Computed values

crystal; space group; case; method; remark; result; observed
IrCu₃Al₈; #21; -; DFT-PBE; -; computed band gap 0.00 eV; -
PbZnSe₂; #166; -; RPBE; doubtful; density of states within about 0.2 eV of the Fermi level 0.029 states/eV per atom; -
CaZrPd4Bi2; R-3m; -; DFT-PBEsol; -; volume 19.7 Å³/atom; -
Sb₃As; #166; +3% biaxial strain parallel to (0001), zero out-of-plane strain; PET-OMAD-S (machine-learned potential); without LO-TO splitting; top optical phonon 159 cm-1; -
Hf₂Ag; #139; -; SevenNet-l3i5 (machine-learned potential); -; energy of formation -0.12 eV/atom; -
WSeTe; -; sheet; PET-OMat-S (machine-learned potential); -; lowest optical phonon at the zone centre (negative if imaginary) 77.67 cm⁻¹; -
TiSn3S8; R-3m; +1% uniaxial strain along [11-20]; DFT (LDA); -; volume 21.5 Å³/atom; -
BiTaO₄; #36; +0.75% [100] uniaxial strain; SevenNet-l3i5+D3(BJ) (machine-learned potential); -; volume 13.9 Å³/atom; unstrained BiTaO4 (Pnna): volume = 13.72 Å³/atom (diffraction)
scheelite LaNbO₄; -; -; SCAN; doubtful; hole mass (harmonic mean over directions) 2.255 m_e; -
Al₄SbPS₃; #187; -; DFT-PBE; -; "density 3.120 g/cm³; mean distance to the nearest neighbour 2.456 Å; lattice constant a 7.669 Å; lattice constant c 3.728 Å; mean distance from the Sb site to its 6 nearest neighbours 2.787 Å"; -
Ga₃ScO₆; #8; -3.6% biaxial strain parallel to (001), zero out-of-plane strain; DFT-PBEsol; doubtful; hole mass (harmonic mean over directions) 3.140 m_e; -
W2MoReTe8; Pm; -; DFT-PBE; doubtful: it includes the strain energy of another functional's geometry; energy of formation -0.04 eV/atom; -
ZrMoMn2Ru4; R-3m; -0.75% biaxial strain in the (0001) plane; DFT-PBEsol; -; net moment 0.99 μB/atom; -
LaLuO₃; #156; +2% [0001] uniaxial strain; DFT (r2SCAN); -; computed band gap 4.56 eV; LaLuO3 (Pnma): optical gap = 5.6 eV (at an unstated temperature, on a single crystal)
WNbTe₄; -; 2D slab; DFT (LDA); -; density of states within about 0.2 eV of the Fermi level 0.673 states/eV per atom; -
ZrO₂; #137; +2.4% strain along [001], no Poisson relaxation; HSE06@PBE; -; computed band gap 6.15 eV; unstrained ZrO2 (tetragonal, P42/nmc): band gap = 5.8 eV
zinc-blende CdSe; F-43m; -1% uniaxial strain along [110]; MACE-MPA-0 (machine-learned potential); -; "energy relative to the unstrained cell 0.337 meV/atom; uniaxial stress, positive in tension -0.357 GPa"; -
nitratine (NaNO₃); -; -2% equibiaxial strain in (0001); DFT-PBE; -; volume 12.9 Å³/atom; unstrained NaNO3 (R-3c): volume = 12.50 Å³/atom (diffraction)
ordered Ga₀.₇₅Al₀.₂₅As; #8; -; HSE06@PBE; -; computed smallest direct gap 1.506 eV; Ga0.75Al0.25As (alloy, F-43m): band gap = 1.81 eV (film, 300 K, direct, reflectivity)
SrAu₅; #191; -; DFT (r2SCAN); doubtful: it includes the strain energy of another functional's geometry; energy of formation -0.46 eV/atom; -
LiPb₂O₆I; #225; -; DFT (r2SCAN); -; computed band gap 2.79 eV; -
rutile SnO2; P42/mnm; +2% biaxial strain in the (001) plane; MACE-MPA-0+D3(BJ) (machine-learned potential); -; volume 12.6 Å³/atom; unstrained SnO2 (P42/mnm): volume = 11.92 Å³/atom (diffraction)
cubic BaZrO₃; #221; +1.6% [111] uniaxial strain; DFT (LDA); -; "lattice constant a 4.171 Å; density 6.330 g/cm³; mean distance to the nearest neighbour 2.254 Å; shortest distance from Ba to its first shell of neighbours 2.929 Å; longest distance from Ba to its first shell of neighbours 2.969 Å; mean transverse strain -0.444 %"; "unstrained BaZrO3 (Pm-3m): density = 6.26 g/cm³ (pycnometry); unstrained BaZrO3 (cubic, Pm-3m): a = 4.185 Å"
RhCu; P63/mmc; -; r2SCAN+rVV10; -; "density of states within about 0.2 eV of the Fermi level 1.119 states/eV per atom; mean Fermi velocity 3.430 10⁵ m/s"; -